Simulation summary

We ran DFT-r2SCAN on AsP₃Pd₃Se₂ (space group Pbcn, no. 60) and found that its enthalpy of formation is -0.36 eV atom⁻¹. We ran r2SCAN+rVV10 on NiTe3 (space group Pnnm) and found that its ρ is 7.33 g/cm^3, its E_hull (compound itself excluded from the hull) is 58 meV per atom, its cohesion energy is 3.23 eV atom⁻¹ and its density of states at the Fermi energy is 0.46 per eV per atom. We ran a fit to the RPA's screening (on r2SCAN's bands) on wurtzite magnesium selenide and found that its inverse range of the dielectric screening is 1.14 Å⁻¹. We ran DFT-PBEsol on GeK₂Pt₈ (space group Amm2, no. 38) and found that its shear modulus is 49 GPa and its Young's modulus is 133 GPa. We ran DFT-r2SCAN on β-B₂HfO₅ and found that its K0 is 240 GPa. Experiment gives it a bulk modulus of 223 GPa (single crystal, synchrotron single-crystal X-ray diffraction in a diamond anvil cell). We ran r2SCAN+rVV10 on GeIn₂Te₆ (space group C2/c, no. 15) and found that its enthalpy of formation is -0.15 eV atom⁻¹. When In₂₀N₂₄Ti₃ (space group P31m, no. 157) is calculated with a learned potential, on a structure that the potential relaxed and DFT didn't, the equilibrium volume V0 from ML force field relaxation only (no DFT relaxation) is 15.17 A^3/atom, the MLFF formation energy E_form of the MLFF-optimised structure without DFT re-optimisation is -0.172 eV atom⁻¹ and the MLIP energy above competing phases (MLIP-relaxed structure, no DFT relaxation) is 90 meV per atom. We ran r2SCAN+rVV10 on the (01-12) surface of CsBiTe2 (space group P-3m1) and found that its surface energy per unit area is 0.32 J m⁻². When Gd4IrTe3 (space group R-3m) is calculated with r2SCAN+rVV10, the shear modulus is 34 GPa and the Young's modulus is 87 GPa. When titanium(III) oxide (space group Cc, no. 9) is calculated with r2SCAN+U, the K0 is 127 GPa. As measured, Ti2O3 (α-Al2O3 type, R-3c) has a bulk modulus of 206.44 GPa (296 K, isothermal, Hill average of single-crystal constants, ultrasonic pulse). We ran r2SCAN+rVV10 on Al₆GeO₄₈Si₁₆Tc (space group P1, no. 1) and found that its ρ is 2.98 g/cm^3, its E_hull (compound itself excluded from the hull) is 103 meV per atom and its cohesion energy is 6.24 eV atom⁻¹. We ran r2SCAN+rVV10 on the (10-10) surface of ThSi2 (space group P6/mmm) and found that its surface energy per unit area is 1.20 J m⁻². We ran r2SCAN+rVV10 on Al₃C₃La (space group P6₃/mmc, no. 194) and found that its shear modulus is 125 GPa and its Young's modulus is 294 GPa. We ran DFT-r2SCAN on Re₂Si₃ (space group I4/mmm, no. 139) and found that its shear modulus is 68.2 GPa and its Young's modulus is 189 GPa. We ran DFT-r2SCAN on Be2Zn3Al5As5Te5 (space group P-4) and found that its magnetic moment is 0.00 μB per atom. When HgIn4Te7 (space group C2) is calculated with r2SCAN+rVV10, the magnetic moment is 0.00 μB per atom. We ran r2SCAN+rVV10 on CuHf₂Pb (space group P4/nmm, no. 129) and found that its atomic volume is 21.0 A^3/atom. We ran DFT-r2SCAN on Fe5Ni6Ga (space group P-3m1) and found that its largest local moment is 3.16 Bohr magnetons, its magnetic polarization J is 1.55 T, its magnitude of the spin polarisation P at the Fermi energy is 59 % and its energy of the lowest non-ferromagnetic order relative to the ferromagnetic state is 63 meV per magnetic atom. We ran DFT-r2SCAN on KScSe2 (space group R-3m) and found that its electronic contribution to the dielectric constant from r2SCAN is 5.76. We ran DFT-r2SCAN on As₂Ga₄O₉ (space group Pmc2₁, no. 26) and found that its atomic volume is 12.2 A^3/atom. When a neutral Bi vacancy in rhombohedral Bi2Te3 (space group R-3m) (Bi-rich) is calculated with r2SCAN+rVV10, the formation enthalpy is 2.24 eV. When Ba₂O₃Pb (space group P2₁3, no. 198) is calculated with DFT-HSE06, the calculated minimum vertical gap between the valence and conduction bands is 3.91 eV. We ran r2SCAN+rVV10 on Ac₄P₂SeSi (space group P4/mmm, no. 123) and found that its magnetic moment is 0.00 μB per atom. When a dilute Cu impurity in CTiW (space group P4/nmm, no. 129) is calculated with DFT-r2SCAN, the solution enthalpy ΔH_sol of copper is 1.02 eV, the ΔH_sol(Cu) at saturation is 1.02 eV, the volume change per Cu solute atom is -4.4 Å3 and the solution enthalpy difference (at saturation minus from the element) is 0.00 eV. When BaILiTe (space group P-3m1, no. 164) is calculated with r2SCAN+rVV10, the magnetic moment is 0.00 μB per atom. When O₆SnZr₂ (space group P4₂/mnm, no. 136) is calculated with DFT-r2SCAN, the magnetic moment is 0.00 μB per atom. We ran DFT-r2SCAN on As₂In₁₂Mg₅P₂₀Sb₂Si₅Tl₂ (space group C2, no. 5) and found that its E_hull (compound itself excluded from the hull) is 26 meV per atom. When Al₄As₂La₇RbSi₄Te₂ (space group R-3m, no. 166) is calculated with r2SCAN+rVV10, the atomic volume is 27.2 A^3/atom. We ran DFT-r2SCAN on MgBeSiO4 (space group R3) (no spin) and found that its enthalpy of formation is -3.02 eV atom⁻¹. We ran r2SCAN+rVV10 on La5RhTe4 (space group P4/nmm) and found that its K0 is 57 GPa. When Co₂MnRh₆ (space group P-31m, no. 162) is calculated with DFT-r2SCAN, the largest local moment is 3.61 Bohr magnetons, the magnetic polarization J is 0.18 T, the magnitude of the spin polarisation P at the Fermi energy is 5 % and the energy of the lowest non-ferromagnetic order relative to the ferromagnetic state is -45 meV per magnetic atom. When Bi₂O₅S (space group P1, no. 1) (no spin) is calculated with DFT-r2SCAN, the calculated band-gap energy is 2.94 eV.